Task: estimate the r2SCAN result for Ta2WGe2 (P4/mbm) (-1.5% biaxial strain in the (001) plane).
Answer: lattice parameter along the a axis 6.585 Å, cell parameter along the c axis 3.651 Å, density ρ 14.50 g cm⁻³, average nearest-neighbor distance 2.567 Å, shortest W–X distance (X in the first shell) 2.558 Å and distance from W to its farthest first-shell neighbor 2.558 Å

Task: estimate the HSE03 result for δ-WN (applied [0001]–[1-100] shear of +4.5%).
Answer: DOS within ~0.2 eV of E_F 0.462 states/eV per atom, mean carrier speed at the Fermi energy 7.580 10⁵ m/s, E_strain 8.754 meV per atom and shear component of the stress tensor 5.908 GPa

Task: estimate the M08-HX result for Cu2ZnSnS4 (Pmn2_1, #31).
Answer: computed E_gap 4.28 eV

Task: estimate the PBEsol+DMFT result for Ru3Co2 (I4/mmm, #139) (-2.4% [001] uniaxial strain).
Answer: maximum dynamically screened moment of a d shell in the paramagnetic state 0.614 μ_B, instantaneous d-shell moment (maximum over sites) 1.588 μ_B and QP mass enhancement 1.763

Q: What does r2SCAN give for Cr2Pt2AgAu3 (Fmmm, #69)?
A: The volume is 16.2 Å³ per atom.

Task: estimate the DSH result for C8O4Te2 (Pnnm, #58) (under biaxial strain of +1% in the (001) plane).
Answer: computed smallest valence-to-conduction band gap at the same k-point 2.766 eV

Q: What does HSE06 give for Cu4CdHgSn2Te8 (Amm2, #38)?
A: The computed smallest valence-to-conduction band gap at the same k-point is 0.419 eV.

Q: What does MS-PBEl give for triclinic BiNbO4?
A: The computed E_gap is 2.84 eV.
As measured, BiNbO4 (P-1) has an optical gap of 3.36 eV (at an unstated temperature, by diffuse reflectance, on a polycrystal).

Q: What does PBEsol give for Sr2PdCoSi2 (P-4m2)?
A: The DOS within ~0.2 eV of E_F is 0.640 states/eV per atom, the DOS spin polarization near E_F is 17.75 %, the arithmetic mean of the Voigt and Reuss shear moduli is 22.06 GPa, the Hill Young's modulus E_H is 51.83 GPa, the C11 is 75.07 GPa and the C12 is -0.51 GPa.

Task: estimate the r2SCAN result for BaCa2CdSi2O8 (P-3m1, #164).
Answer: volume 13.6 Å³ per atom

Task: estimate the r2SCAN result for BaCr2O5 (Pmmn, #59).
Answer: computed E_gap 0.98 eV

Task: estimate the MACE-MPA-0+D3(BJ) (machine-learned potential) result for Mg3Nb2O8 (C2/m, #12) (-3% [100] uniaxial strain).
Answer: volume 12.0 Å³ per atom

Task: estimate the r2SCAN result for PdNi5 (P-62m, #189) (remark: without LO-TO splitting).
Answer: ω_max(Γ) 270 cm-1

Task: estimate the PBEsol result for CSe2 (Pnma).
Answer: hole conductivity effective mass (directional harmonic mean) 1.103 m_0

Q: What does HSE06 give for kawazulite (Bi2SeTe2)?
A: The computed smallest valence-to-conduction band gap at the same k-point is 0.674 eV.
In the lab, it shows a band gap of 0.3 eV (kawazulite, rhombohedral tetradymite-type, single crystal, 295 K, infrared reflectance with Kramers-Kronig analysis).

Task: estimate the HSE06 result for Pt4BSi (C2/m, #12).
Answer: ΔE_f -0.59 eV/atom

Q: What does DSH give for NaCuCdS2 (P3m1, #156) (at a pressure of 3 GPa)?
A: The computed smallest valence-to-conduction band gap at the same k-point is 2.086 eV.

Task: estimate the r2SCAN result for ordered Sn0.125Si0.875C (R3m, #160).
Answer: lattice parameter along the a axis 3.139 Å, cell parameter along the c axis 61.87 Å, density ρ 3.881 g cm⁻³, average nearest-neighbor distance 1.893 Å, shortest C–X distance (X in the first shell) 1.838 Å and distance from C to its farthest first-shell neighbor 2.041 Å

Q: What does LDA give for C23H6F10O2S2 (P-1, #2) (remark: doubtful)?
A: The hole conductivity effective mass (directional harmonic mean) is 2.955 m_0.

Q: What does HSE06 give for TiTe (P-6m2, #187)?
A: The DOS within ~0.2 eV of E_F is 0.171 states/eV per atom and the mean carrier speed at the Fermi energy is 2.994 10⁵ m/s.

Task: estimate the HSE06 result for Sn2Cd3S3Se2 (R3m).
Answer: computed E_gap 1.00 eV

Q: What does HISS give for Nb2W2CN2 (Imm2, #44) (keeping the Nb2Cr2CN2 lattice)?
A: The computed E_gap is 0.00 eV.

Q: What does PBEsol give for Ga2AlN2P (P3m1, #156) (at a pressure of 15 GPa)?
A: The DOS within ~0.2 eV of E_F is 0.126 states/eV per atom.

Task: estimate the HSE06 result for Ta8Co (I4/mmm) (-1% biaxial strain in the (001) plane).
Answer: computed E_gap 0.00 eV